DFT results

Crystal, Symmetry, System, observed, Functional, Atomic volume [A^3/atom]
AgSrSb, P63/mmc, -, volume 27.93 Å³/atom (diffraction), SevenNet-0+D3(BJ) (machine-learned potential), 27
Zn2Mg3Cu, Amm2, -, -, PET-OMat-S (machine-learned potential), 18
Nb3Ti3Ge2Si, P-62m, -, -, GGA-PBEsol, 16
IrNi2Cu, P4/mmm, -, -, GGA-PBEsol, 12
Zn5HgS3Se3, P3m1, -, -, GGA-PBEsol, 22
Pt2Ti2GeSi, R3m, -, -, r²SCAN, 17
Zn3STe2, Imm2, -, -, GGA-PBEsol, 25
NiIr4Si2, R-3m, ε_biax = +1.5% in the (0001) plane, -, GGA-PBEsol, 14
Rh2GaB2, I4/mmm, -, -, r²SCAN, 11
C15 Cr2Zr, -, -, volume 15.65 Å³/atom (diffraction), rVV10, 15
SnCdNa2Te4, I-4, -, -, AM05+U, 39
Ti2Se3, R-3c, +1% biaxial strain in the (0001) plane, -, r²SCAN, 21
SnPb5S6, P-3m1, -, -, HSE, 26
SnCoCd2, P63/mmc, -, -, HSE, 19
Au3ZnY2Mg2, I4mm, -, -, r²SCAN, 20
Al2In3As3Sb2, R3m, ε_biax = +1.5% in the (10-10) plane, -, HSE, 29
Cu4AuSb, F-43m, -, -, TM, 14
Heusler SnCuRh2, Fm-3m, -, volume 14.51 Å³/atom (diffraction), GGA-PBEsol, 14
HfSe2, P21/c, -, -, r²SCAN, 23
half-Heusler SnPdHf, -, -, volume 20.83 Å³/atom (diffraction), DFT-LDA, 20
WYN3, R3c, -1% uniaxial deformation along [11-20], -, GGA-PBEsol, 12
V5Ge, Cmmm, at 15 GPa, -, DFT-LDA, 12
AgMgRbTe2, I-4m2, -, -, r²SCAN, 32
AgMgTe2, Amm2, -, -, r²SCAN, 27